We ran r2SCAN meta-GGA on BaPdBi in No. 62 and found that its magnetization M is 0.00 Bohr magnetons per atom.
When NbS2 in No. 187 is calculated with rev-vdW-DF2, the magnetization M is 0.00 Bohr magnetons per atom.
When BaPb4Zr2Ti3O15 in No. 6 is calculated with HSE06 hybrid DFT, the magnetization M is 0.00 Bohr magnetons per atom.
We ran r2SCAN meta-GGA on Hf4TiC5 in No. 166 and found that its magnetization M is 0.00 Bohr magnetons per atom.
When Rb3Au3I8 in No. 15 is calculated with r2SCAN+rVV10, the magnetization M is 0.00 Bohr magnetons per atom.
We ran r2SCAN meta-GGA on Na3InO3 in No. 14 and found that its magnetization M is 0.00 Bohr magnetons per atom.
When ilmenite NiTiO3 in No. 148 is calculated with r2SCAN+U, the magnetization M is 0.00 Bohr magnetons per atom. In the lab, NiTiO3 (R-3) shows a saturation moment per atom of 0.446 μB (in a saturating field, 1.5 K, pulsed-field magnetisation).
When MgZr2O5 in Cmcm is calculated with HSE06 hybrid DFT, the magnetization M is 0.00 Bohr magnetons per atom.
We ran r2SCAN meta-GGA on Pd15AgSn4 in No. 123 and found that its magnetization M is 0.00 Bohr magnetons per atom.
We ran r2SCAN meta-GGA on Rb2SiAs2 in No. 72 and found that its magnetization M is 0.00 Bohr magnetons per atom.
When CuGeO3 in P21/c is calculated with r2SCAN meta-GGA (remark: the magnetic order is undecided), the magnetization M is 0.00 Bohr magnetons per atom.
We ran r2SCAN meta-GGA on thortveitite (Sc2Si2O7) and found that its magnetization M is 0.00 Bohr magnetons per atom.
When Ca2HfO4 in No. 55 is calculated with HSE06 hybrid DFT, the magnetization M is 0.00 Bohr magnetons per atom.
We ran r2SCAN meta-GGA on Hf3GeN2 in No. 194 and found that its magnetization M is 0.00 Bohr magnetons per atom.
We ran r2SCAN meta-GGA on Ag2GeTeO6 in No. 146 and found that its magnetization M is 0.00 Bohr magnetons per atom.
When 1T-HfS2 in No. 164 is calculated with r2SCAN+D4, the magnetization M is 0.00 Bohr magnetons per atom.
We ran r2SCAN+rVV10 on MoCd7Sn8Sb8As8 in No. 1 and found that its magnetization M is 0.00 Bohr magnetons per atom.
We ran r2SCAN+rVV10 on La5Ge2Bi2 in No. 64 (remark: the magnetic order is undecided) and found that its magnetization M is 0.08 Bohr magnetons per atom.
We ran OFR2 on C40 NbSi2 in P6222 and found that its magnetization M is 0.00 Bohr magnetons per atom.
When Bi2O3 in P-421c is calculated with HSEsol, the magnetization M is 0.00 Bohr magnetons per atom.
When BiMg2VO6 in No. 63 is calculated with HSE06 hybrid DFT, the magnetization M is 0.00 Bohr magnetons per atom.
We ran r2SCAN meta-GGA on LiCu3Ru2O6 in No. 12 and found that its magnetization M is 0.00 Bohr magnetons per atom.
We ran r2SCAN meta-GGA on Pt2TiSi in P63/mmc and found that its magnetization M is 0.00 Bohr magnetons per atom.
When Ni2N in No. 58 is calculated with r2SCAN meta-GGA (remark: the magnetic order is undecided), the magnetization M is 0.00 Bohr magnetons per atom.
We ran r2SCAN meta-GGA on Y2Al3 in No. 71 and found that its magnetization M is 0.19 Bohr magnetons per atom.
We ran HSE06+D3 on PtAsSe in No. 60 and found that its magnetization M is 0.00 Bohr magnetons per atom.
We ran r2SCAN meta-GGA on Pr2Tb2ScSi4 in P21/c (remark: 4f moments left out; the magnetic order is undecided) and found that its magnetization M is 0.11 Bohr magnetons per atom.
When NaY4Cu3W8O32 in No. 5 is calculated with HSE06 hybrid DFT, the magnetization M is 0.00 Bohr magnetons per atom.
We ran r2SCAN meta-GGA on Mg2HgZn2Se5 in No. 119 and found that its magnetization M is 0.00 Bohr magnetons per atom.
When Er5NiS4 in I4/m is calculated with r2SCAN meta-GGA (remark: 4f moments left out), the magnetization M is 0.00 Bohr magnetons per atom.
We ran DFT (PBEsol) on kusachiite (Bi2CuO4) and found that its magnetization M is 0.00 Bohr magnetons per atom.
We ran r2SCAN meta-GGA on ThCu4Ag in No. 216 and found that its magnetization M is 0.00 Bohr magnetons per atom.